First-principles data

Calculations on Zr4ZnSnC2 (P-6m2) with DFT (r2SCAN) yield a principal EFG component Vzz at the Zn site of -11.6 ×10²¹ V/m², an electric field gradient asymmetry η at the zinc nucleus of 0.00, an absolute value of the nuclear quadrupole coupling constant of zinc of 34.2 MHz, a highest nuclear quadrupole resonance frequency of zinc of 10.2 MHz, a principal EFG component Vzz at the Sn site of -32.3 ×10²¹ V/m² and an electric field gradient asymmetry η at the tin nucleus of 0.00.

Calculations on orthorhombic Ti2Fe2Zn (Immm, No. 71) with DFT (r2SCAN) yield a magnetic transition temperature from mean-field theory (MFT) of 687 K, a Weiss constant θ of 687 K and a bandwidth of the spin-wave dispersion of 362 meV.

With hybrid DFT (HSE06), we obtain for triclinic C12H14N2O3 (P-1, No. 2) a theoretical band gap of 2.74 eV.

Calculations on orthorhombic La2Ag2In (Cmmm, No. 65) with DFT (r2SCAN) yield a Drude plasma frequency of 3.50 eV, a r.m.s. Fermi speed of 4.10 ×10⁵ m/s, a ρ0 × λ of 18.4 ×10⁻¹⁶ Ω m², a smallest intraband plasma frequency of 3.04 eV, a maximum plasma frequency of 4.07 eV and a best-axis ρλ of 13.8 ×10⁻¹⁶ Ω m².

With r²SCAN+rVV10, we obtain for monoclinic C4H4Li2O6 (P21/c, No. 14) a cell volume per atom of 8.6 Å³/atom. In experiments on it, the volume is 8.86 Å³/atom (120 K, diffraction).

With DFT (r2SCAN), we obtain for monoclinic Ba8RhAu2Sb (P2/m, No. 10) a cell volume per atom of 49.0 Å³/atom.

Calculations on tetragonal CaMg14FeO16 (P4/mmm, No. 123) with r²SCAN+U yield a total magnetic moment per atom of 0.00 μB per atom.

Calculations on orthorhombic Cs3OsH7 (Fmm2, No. 42) with DFT (r2SCAN) yield an average Bader volume of Cs of 36.5 Å³, an average Bader volume of Os of 19.5 Å³ and an average Bader volume of H of 9.5 Å³.

With DFT (r2SCAN), we obtain for hexagonal Zr6RuIn2 (P-62m, No. 189) a volume-normalised absorption cross-section of a small spherical particle in water over 400–700 nm of 14 μm²/μm³ and a volume-normalised absorption cross-section of a small spherical particle in water over 700–1350 nm of 5.7 μm²/μm³.

With r²SCAN+rVV10, we obtain for monoclinic Ir(HF2)F4 (C2/m, No. 12) a mean combined spin moment of each Ir atom and the polarization it induces of 2 μ_B.

Calculations on BaAg6Se4 (I4/mmm) with DFT (r2SCAN) yield a density of electronic states at εF of 0.010 per eV per atom.

Calculations on monoclinic Sr8Zn2Ga (C2/m, No. 12) with DFT (r2SCAN) yield a total magnetic moment per atom of 0.09 μB per atom.

With DFT (r2SCAN), we obtain for hexagonal Hf3Ti2As3 (P63/mcm, No. 193) a formation enthalpy of -0.95 eV per atom.

With GW (G0W0 from r²SCAN), we obtain for trigonal MgZn2As2 (P-3m1, No. 164) a theoretical band gap of 0.89 eV.

With DFT (r2SCAN), we obtain for 193Ir Mössbauer spectroscopy of orthorhombic MgIrB4 (Pbam, No. 55) a δIS (Ir, rel. to Ir metal) of 0.16 mm/s.

With hybrid DFT (HSE06), we obtain for rhombohedral CuAl2Cr3S8 (R3m, No. 160) a theoretical direct band gap of 2.14 eV.